Computed values

VTaO<sub>4</sub> (P2<sub>1</sub>2<sub>1</sub>2, #18) by r2SCAN+rVV10 => enthalpy of formation -2.96 eV/atom
PtNi<sub>3</sub>H (Pm-3m, #221) by r²SCAN => density 12.56 g cm⁻³, signed distance to the hull of all other phases (positive above) 32 meV atom⁻¹, cohesive energy 4.43 eV/atom, electronic DOS g(E<sub>F</sub>) 0.89 per eV per atom
Pd<sub>3</sub>Ge (Cmcm, #63) by r²SCAN => enthalpy of formation -0.42 eV/atom
ZnLaGe (P6<sub>3</sub>/mmc, #194) by GGA-PBE => density 6.56 g cm⁻³, signed distance to the hull of all other phases (positive above) 8 meV atom⁻¹, cohesive energy 3.72 eV/atom, electronic DOS g(E<sub>F</sub>) 0.77 per eV per atom
Al2SiO2N2 (P21/m) by HSE06 => theoretical minimum direct band gap 3.95 eV; vs measured: Al2SiO2N2 (beta-sialon, P63/m): band gap 5.0 eV (ceramic)
Mg3In (R-3m) by r²SCAN => enthalpy of formation -0.11 eV/atom
Al<sub>4</sub>Ru<sub>5</sub>Ce (C2/m, #12), no spin by r²SCAN => enthalpy of formation -0.61 eV/atom
Hf<sub>2</sub>K<sub>2</sub>O<sub>5</sub> (Pnna, #52) by r²SCAN => net magnetization 0.00 μB per atom
barium hexafluorohafnate (BaHfF<sub>6</sub>) (R-3, #148) by r²SCAN => enthalpy of formation -4.16 eV/atom
SrBiI (P4/nmm) by HSE06 => theoretical band-gap energy 0.00 eV
NiMo<sub>3</sub>B<sub>3</sub> (Cmcm, #63) by r²SCAN => volume per atom 10.2 Å3/atom
K2SiH6 (P-3m1) by r²SCAN => volume per atom 12.2 Å3/atom
HfNI (Pmmn) by r2SCAN+D4 => enthalpy of formation -1.69 eV/atom
ordered CrI<sub>1.5</sub>Br<sub>1.5</sub> (P1, #1) by r2SCAN+rVV10 => density 4.90 g cm⁻³, signed distance to the hull of all other phases (positive above) 14 meV atom⁻¹, cohesive energy 2.88 eV/atom
CsMnFeN2 (Cmme) by r²SCAN => net magnetization 0.00 μB per atom
TiGdO<sub>3</sub> (Pnma, #62) by r²SCAN => largest atom-resolved magnetic moment 6.80 μ_B, J<sub>s</sub> 1.19 T, E(lowest non-FM order) − E(FM) -35 meV per magnetic atom; vs measured: saturation moment per atom 1.2 μB (single crystal, magnetometry)
Si<sub>4</sub>As<sub>2</sub>S<sub>11</sub> (Cm, #8) by HSE06 => theoretical band-gap energy 3.12 eV
KBaZn2As2 (P63/mmc) by r²SCAN => shear modulus 28 GPa, modulus of elasticity 67 GPa
α-gallium fluoride by r2SCAN+U => bulk modulus B 43 GPa; vs measured: bulk modulus 28 GPa (powder, angle-dispersive X-ray diffraction up to 10 GPa)
ordered Ga<sub>0.25</sub>Al<sub>0.75</sub>N (P3m1, #156) by HSE06 => theoretical minimum direct band gap 4.70 eV; vs measured: Ga0.25Al0.75N (alloy, wurtzite, P63mc): band gap 5.25 eV (film, 300 K, deep-UV photoluminescence)
Ti<sub>2</sub>CaO<sub>4</sub> (Cmcm, #63) by r2SCAN+U+rVV10 => enthalpy of formation -3.30 eV/atom
Co2TiSi (Fm-3m), double counting: fixed, kelvin: 600 by PBEsol+DMFT at 600 K with a fixed double counting, paramagnetic => E<sub>g</sub> (DMFT, paramagnetic) 0.0 eV, mass renormalisation factor within DMFT 1.8, coefficient of the T-linear electronic heat capacity per formula unit in DMFT 21.9 mJ/(mol K²), maximum persistent local magnetic moment along one axis in the paramagnetic state (DMFT) 0.5 μ_B, largest DMFT instantaneous on-site magnetic moment (z component) 1.57 μ_B
ZnBa<sub>4</sub>S<sub>5</sub> (C2/m, #12) by r²SCAN => density 4.34 g cm⁻³, signed distance to the hull of all other phases (positive above) 41 meV atom⁻¹, cohesive energy 4.55 eV/atom
AgLuTe<sub>2</sub> (P-3m1, #164) by r2SCAN with spin-orbit coupling => r2SCAN+SOC band gap 0.63 eV
Fe<sub>2</sub>MnNi<sub>3</sub>O<sub>8</sub> (Cm, #8) by r²SCAN => volume per atom 10.1 Å3/atom
Cu<sub>3</sub>LiSi (Fm-3m, #225) by r²SCAN => net magnetization 0.00 μB per atom
Mn<sub>2</sub>I<sub>3</sub>F (C2, #5) by r2SCAN+U+rVV10 => largest altermagnetic splitting between spin-up and spin-down bands 0.37 eV, avg. altermagnetic splitting ΔE<sub>avg</sub> 0.061 eV, E(lowest non-altermagnetic order) − E(lowest altermagnetic order) 5.0 meV per magnetic atom
Mo2CoP2 (Pnma) by r²SCAN => enthalpy of formation -0.43 eV/atom
YLa<sub>3</sub>Te<sub>6</sub> (R-3c, #167) by r2SCAN+rVV10 => enthalpy of formation -1.77 eV/atom
FeY<sub>6</sub>Sb<sub>2</sub> (P-62m, #189) by GGA-PBE => largest atom-resolved magnetic moment 1.74 μ_B, J<sub>s</sub> 0.03 T, abs((N_↑ − N_↓)/(N_↑ + N_↓)) at E<sub>F</sub> 26 %, E(lowest non-FM order) − E(FM) 18 meV per magnetic atom
aluminum metaborate (AlB<sub>3</sub>O<sub>6</sub>) (P2<sub>1</sub>, #4) by r2SCAN+rVV10 => bulk modulus B 136 GPa
Mn<sub>7</sub>O<sub>8</sub> (C2, #5) by r2SCAN+U => volume per atom 13.0 Å3/atom